DFT results

rhombohedral silver bismuth sulfide AgBiS2 (No. 166), (11-20) surface plane, 6.1 Å film
functional: PW91
work function: 4.6 eV

monoclinic SiC (No. 8), (010) surface plane, 4.3 Å film
functional: DFT-PBEsol
ionization energy: 4.8 eV
measured: SiC (cubic, F-43m): ionisation energy 7 eV (photoemission threshold)

rhombohedral lithium cadmium tin germanide Li2CdSnGe2 (No. 160)
functional: PET-OMAD-S (machine-learned potential)
bulk modulus: 44 GPa

triclinic Nb3TaN4O4 (No. 1)
functional: DFT-PBEsol
density: 7.600 g/cm³
mean distance to the nearest neighbour: 2.009 Å
lattice constant a: 4.953 Å
lattice constant b: 5.021 Å
lattice constant c: 5.170 Å
mean distance from Ta to its 7 nearest neighbours: 2.085 Å

orthorhombic zirconium molybdenum iridium silicide ZrMoIr2Si2 (No. 26)
functional: MACE-MPA-0 (machine-learned potential)
formation energy: -0.9 eV/atom

orthorhombic Zr2CN (No. 47), S-for-N substitution (SN), under +3% of biaxial strain in the (100) plane ({110} on the underlying cubic axes), 1 in 8
functional: DFT-PBEsol
density of states within about 0.4 eV of the Fermi level: 0.269 states/eV per atom

W4S3Se5 (P3m1), Bi substituting for Se (site 3 of 5), 1 in 15
functional: rev-vdW-DF2
remark: doubtful: the moment doesn't fit the electron count, so bands are partly filled on this k-mesh
computed widest gap near the Fermi level: 0.549 eV
computed gap between filled and empty levels: 0.000 eV

hcp Cd (P63/mmc), (0001) surface, 10.6 Å film
functional: DFT (r2SCAN)
work function: 3.9 eV
measured: Cd (hexagonal close-packed, P63/mmc): work function 4.07 eV (photoelectric)

4H-GaSe, 2D sheet, 3 layers
functional: PBEsol+D3(BJ)
ionization energy: 5.3 eV
measured: GaSe (phase not stated): ionisation energy 5.4 eV

tetragonal rutile SnO2, Cl-for-O substitution (ClO), under -0.8% of biaxial strain in the (001) plane, 1 in 16
functional: DFT (LDA)
remark: doubtful: it includes the strain energy of another functional's geometry
substitution energy: 4.1 eV

Hf2TiCN2 (P3m1), Ge substituting for C, 1 in 4
functional: DFT-PBEsol
density of states within about 0.4 eV of the Fermi level: 0.300 states/eV per atom

monoclinic hafnium titanium oxide HfTiO4 (No. 13)
functional: DFT-PBE
static dielectric constant: 26
measured: HfTiO4 (phase not stated): static permittivity 34.6 (ceramic, furnace-cooled (low) form)

δ′-NbN
functional: DFT-PBE
volume: 11 Å³/atom
measured: volume 10.55 Å³/atom (diffraction)

Ga2Al3Sb5 (Cm)
functional: DFT-PBEsol
remark: doubtful: it relaxed to a cell whose proportions differ from the given one's by over 8%
computed band gap: 0.6 eV

monoclinic nickel gallium antimonide Ni3Ga2Sb2 (No. 12), (110) surface plane, 3.6 Å film
functional: DFT (LDA)
remark: doubtful: it includes the strain energy of another functional's geometry
surface energy: 1.0 J/m2

triclinic Ga6P3Sb2As (No. 1)
functional: HSE06@PBE
computed widest gap near the Fermi level: 1.136 eV
computed gap between filled and empty levels: 1.136 eV

monoclinic intermetallic CoCu (No. 12)
functional: PET-OMat-S (machine-learned potential)
remark: without LO-TO splitting
highest zone-center phonon frequency: 275 cm-1

SnS (Pnma), (010) surface, 4.0 Å film
functional: DFT-PBEsol
ionization energy: 5.2 eV
measured: SnS (Pnma): ionisation energy 4.71 eV (single crystal, 300 K, XPS)

rhombohedral cadmium hafnium oxide CdHfO3 (No. 155)
functional: MACE-MPA-0 (machine-learned potential)
bulk modulus: 129 GPa

AlNb2C MAX phase, In-for-Al substitution (InAl), 1 in 8
functional: DFT-PBE
density of states within about 0.4 eV of the Fermi level: 0.363 states/eV per atom

monoclinic ruthenium cobalt silicide RuCoSi2 (No. 4)
functional: DFT-PBEsol
volume: 12 Å³/atom

monoclinic yttrium niobium oxide YNbO4 (No. 4), (100) surface plane, 10.2 Å film
functional: DFT (r2SCAN)
surface energy: 1.1 J/m2

trigonal Mo2Se3Te (No. 156), In-for-Mo substitution (InMo) (next to 3 Se and 3 Te), 1 in 8
functional: PBE+D3(BJ)
remark: doubtful
net spin moment of the cell: 0.352 μB
largest spin moment on one atom: 0.069 μB

monoclinic barium lead zinc oxide BaPb2Zn3O6 (No. 5)
functional: DFT-PBE
volume: 17 Å³/atom